DFT results

- stannite-type Cu2HgSnSe4, -1.2% biaxial strain in the (001) plane: PET-OMAD-S (machine-learned potential) atomic volume 23.9 Å^3/atom; vs measured: unstrained Cu2HgSnSe4 (I-42m): volume 24.25 Å³/atom (diffraction)
- TiSi3O8 in P2/m, No. 10, +0.5% biaxial strain in the (001) plane: revTPSS atomic volume 8.6 Å^3/atom
- Sr2SiTeSe3 in P2_1/m, No. 11: DFT (r2SCAN) atomic volume 29.6 Å^3/atom
- CaIrO3-type gallium oxide in Cmcm, No. 63: MACE-MPA-0 (machine-learned potential) atomic volume 9.6 Å^3/atom; vs measured: Ga2O3 (C2/m): volume 10.44 Å³/atom (273 K, diffraction)